Computed values

1. 1T-vanadium(IV) telluride (No. 164): LDA (remark: doubtful) cell volume per atom 22.7 Å3/atom [experiment: VTe2 (C2/m): volume 24.47 Å³/atom (diffraction)]
2. tetragonal LuIn$_{2}$Al (No. 123): PET-MAD-S 1.6 (machine-learned potential) G$_{H}$ 35.36 GPa, Young's modulus (Voigt–Reuss–Hill average) 89.78 GPa, elastic constant C$_{11}$ 105.1 GPa, elastic constant C$_{12}$ 47.66 GPa, elastic constant C$_{13}$ 43.85 GPa, elastic constant C$_{33}$ 103.5 GPa